Simulation summary

When a neutral missing S atom in K2PbSSe [P-1] (30-atom cell, from the pure elements) is calculated with SevenNet-0+D3(BJ) (machine-learned potential) (remark: doubtful: it relaxed to a cell whose proportions differ from the given one's by over 8%), the defect formation enthalpy ΔH_f is 1.51 eV.
We ran DFT-HSE06 on an In dopant on an Y site in BaYSe2F [P4/mmm] (1 in 8) and found that its substitution energy is 4.89 eV.
Experimentally, Cu2SiS3 (Cc) has a band gap of 2.56 eV (powder). We ran DFT-HSE06 on monoclinic Cu2SiS3 [Cc] and found that its calculated largest spacing between adjacent energy levels near the Fermi level is 2.533 eV and its calculated energy of the lowest unoccupied state relative to the highest occupied state is 2.533 eV.
When a neutral missing O atom (4-fold site) in SrAlVO5 [C2/c] (32-atom cell) is calculated with DFT-r2SCAN, the total spin moment m_s of the cell is 2 μ_B and the largest atomic spin magnetic moment is 1.194 μ_B.
We ran DFT-r2SCAN on a neutral Br interstitial in YTlGeBr6 [P312] (27-atom cell, from the pure elements) and found that its defect formation enthalpy ΔH_f is 0.23 eV.
When a Ca dopant on a Sr site in SrPd4Ag [F-43m] (1 in 4) is calculated with SevenNet-l3i5 (machine-learned potential), the substitution energy is -0.15 eV.
When the (010) face of Ce2S3 [Pnma] (7.9 Å film) is calculated with DFT-PBEsol, the surface energy per unit area is 1.03 J m⁻².
We ran BEEF-vdW on the (101) face of Ti5GeSb2 [I4/mcm] (11.5 Å film) and found that its density of states within about 0.2 eV of the Fermi energy is 1.138 states/eV per atom.
When the (11-20) face of CoOsF6 [R-3] (7.8 Å film) is calculated with r²SCAN+rVV10, the largest atomic spin magnetic moment is 2.719 μ_B.
When In3Ga3Se4Te2 [Cm] is calculated with r²SCAN+D3(BJ), the volume per atom is 29.3 Å3/atom.
We ran optPBE-vdW on an Y dopant on a Ba site (site 1 of 2) in 6H-BaRuO3 (1 in 6) and found that its density of states within about 0.4 eV of the Fermi energy is 0.670 states/eV per atom.
We ran sX-LDA on the (100) surface of BeZn2SSe2 [Imm2] (3.8 Å film) and found that its ionization potential (IP) is 6.58 eV.
When V9W4 [R-3m] is calculated with DFT-PBEsol, the density of states within about 0.4 eV of the Fermi energy is 0.877 states/eV per atom.
We ran DFT-r2SCAN on a neutral missing Si atom (next to 2 Si) in Y3Si4 [Cmcm] (28-atom cell, Si-rich) and found that its defect formation enthalpy ΔH_f is 2.27 eV.
We ran HSE03 on InHBr [C2/m] and found that its calculated lowest direct band-gap energy E_dir is 2.478 eV.
When the (100) face of La3AuAg3 [Imm2] (5.6 Å film) is calculated with optPBE-vdW, the density of states within about 0.2 eV of the Fermi energy is 0.884 states/eV per atom.